r2SCAN meta-GGA predicts that ZrSiO4 in I41/amd (+1.5% biaxial strain in the (100) plane) has a calculated band gap of 5.10 eV. Experimentally, unstrained ZrSiO4 (body-centred tetragonal, I41/amd) has a band gap of 6.5 eV (approximate).
MACE-MPA-0 (machine-learned potential) predicts that ZrNbCN in P4/mmm, tetragonal (-1% uniaxial strain along [100]) has an atomic volume of 11.7 Å³ per atom.
DFT (PBEsol) predicts that Nb2Zr2HfN5 in R3m, rhombohedral has an atomic volume of 11.2 Å³ per atom.
PET-OMAD-S (machine-learned potential) gives GaAlO3 in R3c, rhombohedral a minimum optical phonon frequency ω_min at the Γ point (imaginary modes negative) of 191.9 cm⁻¹.
DFT (PBEsol) predicts that CaSrF4 in P4/mmm, tetragonal has a mass density of 3.850 g/cc and a mean nearest-neighbour distance of 2.400 angstrom.
PW91 gives SnTiBa2O6 in P4/mmm, tetragonal an atomic volume of 13.9 Å³ per atom.
DFT (PBEsol) gives Mg6S4TeSe in P3, trigonal (-3.6% biaxial strain in the (0001) plane) a calculated band gap of 2.45 eV.
DFT (PBE) predicts that Ge3SiO8 in P2/m, monoclinic (+0.8% uniaxial strain along [001]) has a largest Ge–ligand distance in the first coordination shell of 1.967 angstrom and an average lateral strain of -0.238 %.
DFT-LDA predicts that Heusler Fe2MnSi (+2% uniaxial strain along [111]) has a N(E) within ~0.2 eV of E_F of 0.979 states/eV per atom, an avg. Fermi velocity v_F of 1.373 10⁵ m/s, a spin polarization ratio near the Fermi energy of 97.51 % and a largest local magnetic moment (spin contribution) of 2.764 μ_B.
GLLB-SC predicts that TiCaO3 in Pm-3m, cubic (on the lattice of PbTiO3) (remark: doubtful) has an orientationally averaged effective hole mass (harmonic average) of 1.477 mₑ.
DFT-LDA gives InGaSeTe in Ima2 (-3.6% biaxial strain in the (001) plane, other dimensions held) a calculated minimum direct band gap of 0.206 eV.
r2SCAN meta-GGA gives rock-salt CaSe an electron effective mass m* of 0.40 mₑ.
PET-MAD-S 1.6+D3(BJ) (machine-learned potential) gives Ca2Rb2Cl5Br in Cmmm, orthorhombic (on the lattice of Cs2Ca2Cl5Br) (remark: without LO-TO splitting) an ω_max(Γ) of 284 cm⁻¹.
DFT (PBE) gives ZrZnK2O4 in F-43m, cubic (at 6 GPa) an atomic volume of 20.6 Å³ per atom.
r2SCAN meta-GGA gives Ta2ScLuO8 in Cm, monoclinic (-2% uniaxial strain along [100]) a unit-cell edge length a of 12.88 angstrom, a unit-cell parameter b of 3.956 angstrom, a c-axis length of 6.972 angstrom, a mass density of 6.920 g/cc, a mean nearest-neighbour distance of 1.949 angstrom and a shortest center-to-vertex distance in the Lu coordination polyhedron of 2.095 angstrom.
PET-OMat-S (machine-learned potential) gives Ru2IrNi in P3m1 a bulk modulus B of 272 GPa.
DFT (PBEsol) predicts that TaSTe in F-43m, cubic (remark: doubtful) has a N(E) within ~0.4 eV of E_F of 0.632 states/eV per atom.
DFT (PBE) predicts that Ga2Y in P6/mmm, hexagonal has an atomic volume of 21.2 Å³ per atom. When it is measured, the volume is 21.05 Å³/atom (diffraction).
MACE-MPA-0+D3(BJ) (machine-learned potential) predicts that ZnMgO2 in Pmma, orthorhombic (+1% biaxial strain in the (100) plane) has a strain energy per atom of 1.826 meV per atom and a mean in-plane normal stress in the tension-positive convention of 2.488 GPa.
DFT (PBE) predicts that Al2AsSb in P3m1, trigonal has a minimum optical phonon frequency ω_min at the Γ point (imaginary modes negative) of 55.87 cm⁻¹.
rev-vdW-DF2 predicts that ReW2NbS8 in Pmm2, orthorhombic has a ΔE_f of -1.00 eV/atom.
r2SCAN meta-GGA predicts that 2H-SiC in P63mc, hexagonal (-1.5% biaxial strain in the (0001) plane) has an atomic volume of 10.1 Å³ per atom. As measured, unstrained SiC (P63mc) has a volume of 10.34 Å³/atom (diffraction).
DFT (PBEsol) predicts that SnO2 in C2, monoclinic (-2% biaxial strain in the (001) plane) has a calculated minimum direct band gap of 2.405 eV. Experimentally, unstrained SnO2 (P42/mnm) has a band gap of 3.5 eV (approximate).
EAM (force field) gives NiFe4 in Fmmm, orthorhombic (-1% biaxial strain in the (001) plane) a strain energy per atom of 2.672 meV per atom and a mean in-plane normal stress in the tension-positive convention of -3.767 GPa.
GFN1-xTB (tight binding) predicts that Ga5P4As in I-4, tetragonal has a single-crystal elastic constant C44 of 45.07 GPa, a Poisson's ratio (Voigt–Reuss–Hill average) of 0.273, an estimated Vickers hardness (empirical correlation) of 5.396 GPa, a longitudinal sound velocity v_l (polycrystalline) of 5.351 km s⁻¹, a transverse sound velocity v_t of the polycrystalline aggregate of 2.991 km s⁻¹ and a Debye temperature from elastic wave velocities of 349.8 K.
HSE06@PBE gives lanarkite-type MoPb2O5 (+2% uniaxial strain along [010]) a calculated minimum direct band gap of 4.311 eV.
SevenNet-0+D3(BJ) (machine-learned potential) gives PbAl2ZrO6 in P4/mmm a minimum optical phonon frequency ω_min at the Γ point (imaginary modes negative) of -220.5 cm⁻¹.
DFT (PBEsol) predicts that LaCsCl4 in R-3m, rhombohedral (at 4.5 GPa) has an atomic volume of 28.5 Å³ per atom.
DFT (PBE) gives PdCo3Si4 in R3, rhombohedral (+1% uniaxial strain along [0001]) a N(E) within ~0.2 eV of E_F of 0.439 states/eV per atom, a strain energy per atom of 0.853 meV per atom and a stress along the uniaxial loading direction (positive for tension) of 2.303 GPa.
r2SCAN meta-GGA predicts that NbZr2Ta3N3 in Cm, monoclinic has a N(E) within ~0.2 eV of E_F of 0.302 states/eV per atom.
PBEsol+SOC predicts that TiWN2 in P-6m2 (+2% biaxial strain in the (0001) plane) (remark: doubtful: the average over energy may be far from the value at the Fermi level itself, and can even change the other way) has a N(E) within ~0.2 eV of E_F of 0.503 states/eV per atom.
MACE-MPA-0 (machine-learned potential) predicts that Pb3C2Ge in P3m1, trigonal has an atomic volume of 22.6 Å³ per atom.